First-principles data

At the PET-OMAD-S (machine-learned potential) level, Rb<sub>2</sub>ClBr (P4/mmm) shows a cell volume per atom of 31.6 Å^3/atom.

According to LDA, SnSiO<sub>4</sub> (Pc) ((001) biaxial strain, ε = -1%) has a m<sub>e</sub>* of 0.57 m_e.

At the PBEsol level, Ge<sub>3</sub>Si<sub>3</sub>N<sub>8</sub> (P-6) ((0001) biaxial strain, ε = -3%) shows a m<sub>e</sub>* of 0.42 m_e.

At the PBEsol level, MgCd<sub>2</sub>S<sub>3</sub> (P3m1) ((0001) biaxial strain, ε = +1.2%) shows a lattice constant a of 4.136 angstrom, a unit-cell parameter c of 9.869 angstrom, a density of 3.923 g/cm^3, a mean nearest-neighbour distance of 2.494 angstrom, a min. Cd–1NN distance of 2.528 angstrom and a distance from cadmium to the furthest atom in its first coordination sphere of 2.534 angstrom.

At the LDA level, BaPbZr2O6 (P4/mmm) (-4.5% uniaxial strain along [110]) shows a σ<sub>uniaxial</sub> (tensile > 0) of -10.60 GPa.

At the r²SCAN level, hcp Na shows a cell volume per atom of 37.8 Å^3/atom. In the lab, it shows a volume of 37.81 Å³/atom (5 K, diffraction).

At the PET-OMAD-S+D3(BJ) (machine-learned potential) level, SiO<sub>2</sub> (Fd-3m) (uniaxial strain ∥ [111]: -1.2%) shows a cell volume per atom of 16.9 Å^3/atom. Experiment gives unstrained SiO2 (Fd-3m) a volume of 15.04 Å³/atom (diffraction).

At the PBEsol level, SnGe<sub>9</sub>Si<sub>2</sub> (P3m1) ((0001) biaxial strain, ε = +1.2%) shows a strain energy of 3.070 meV atom⁻¹ and a mean biaxial stress (tension positive) of 1.782 GPa.

At the PBEsol level, YSc2InP4 (I4/mmm) shows a cell volume per atom of 20.0 Å^3/atom.

At the RPBE level, Al2AsSb (Pmn21) shows a hole eff. mass (directional harmonic avg.) of 0.340 m_e.

According to LDA, SnZnO2 (P4mm) has a computed direct band gap of 1.859 eV.

At the PBE level, Pb<sub>2</sub>SrBaO<sub>6</sub> (P4/mmm) shows a lowest Γ-point phonon frequency excluding acoustic modes (imaginary reported as negative) of -102.1 cm-1.

At the PET-OMat-S (machine-learned potential) level, Mg<sub>2</sub>HgSe<sub>3</sub> (P-3m1) shows a lowest Γ-point phonon frequency excluding acoustic modes (imaginary reported as negative) of -53.19 cm-1.

According to r2SCAN+rVV10, SnHfO4 (P-421m) (+3% uniaxial strain along [110], other dimensions held) has a hole eff. mass (directional harmonic avg.) of 1.737 m_e.

According to r²SCAN, MgNiO2 (R-3m) has a net spin moment of 0.50 Bohr magnetons per atom.

At the PBEsol level, AlCrW<sub>2</sub>N<sub>2</sub> (P4mm) ((001) biaxial strain, ε = -1%) shows a perpendicular strain ε<sub>⊥</sub> along the (001) normal of 1.960 %.

At the LDA level, Y2Al3BN6 (Cm) (on the lattice of In2Al3BN6) shows a m<sub>e</sub>* of 0.87 m_e.

According to MACE-MPA-0 (machine-learned potential), a nanosheet of Nb<sub>2</sub>Se<sub>2</sub>STe (ΔL/L<sub>0</sub> = +2% along the in-plane direction orthogonal to a shortest lattice vector, other dimensions clamped) has a strain energy of 3.330 meV atom⁻¹ and a uniaxial stress as force per unit width (positive for tension) of 1.515 N/m.

According to PBEsol, GaNi<sub>3</sub> (Pm-3m) has a density of 9.287 g/cm^3, a mean nearest-neighbour distance of 2.495 angstrom, a lattice constant a of 3.529 angstrom and an average distance from the Ga site to its 12 nearest neighbors of 2.495 angstrom. Experiment gives it a = 3.582 Å (ordered Cu3Au type).

According to PBE, Mn2Fe2PtNi5 (P4mm) has a net spin moment of 1.59 Bohr magnetons per atom.

According to PBEsol, SnSi<sub>5</sub> (I-4m2) (uniaxial strain ∥ [100]: -1.2%) has a strain energy of 1.369 meV atom⁻¹ and a σ<sub>uniaxial</sub> (tensile > 0) of -1.661 GPa.

According to PBE, Ni<sub>2</sub>Pt<sub>2</sub>Pd (Imm2) (same cell size and shape as CoPt<sub>2</sub>Ni<sub>2</sub>) has a computed energy band gap of 0.00 eV.

According to EAM (force field), Ni<sub>6</sub>PdFe (P4/mmm) ((001) biaxial strain, ε = +1.5%) has a cell volume per atom of 11.6 Å^3/atom.

At the GLLB-SC level, Al<sub>3</sub>Ga<sub>2</sub>YN<sub>6</sub> (P3m1) ((11-20) biaxial strain, ε = +1%) shows a hole eff. mass (directional harmonic avg.) of 1.334 m_e.